With r2SCAN, we obtain for α-NbPd3 (under biaxial strain of -1.5% in the (110) plane) a cell parameter a of 3.898 Å, a cell parameter along the c axis of 7.907 Å, a ρ_calc of 11.40 g/cm³, a mean nearest-neighbour distance of 2.717 Å, a shortest Nb–neighbor distance in the first coordination shell of 2.717 Å and a longest Nb bond length in the first coordination shell of 2.795 Å. As measured, unstrained NbPd3 (I4/mmm) has a = 3.87, c = 7.96 Å (diffraction). With MACE-MPA-0+D3(BJ) (machine-learned potential), we obtain for InGaO3 (space group Cmc21) (-1.5% uniaxial strain along [100]) a strain energy per atom of 1.635 meV/atom and a tension-positive uniaxial stress of -2.735 GPa. With PBEsol, we obtain for Fr2Li3Br5 (space group #12) a computed Eg of 4.04 eV. Calculations on LaPtSi (space group #109) with r2SCAN yield a ρ_calc of 9.011 g/cm³, a mean nearest-neighbour distance of 2.693 Å, a cell parameter a of 4.280 Å, a cell parameter along the c axis of 14.57 Å and a mean Pt-site bond distance (CN = 3) of 2.450 Å. Measurements on LaPtSi (I41md) find a = 4.249 Å (LaPtSi type).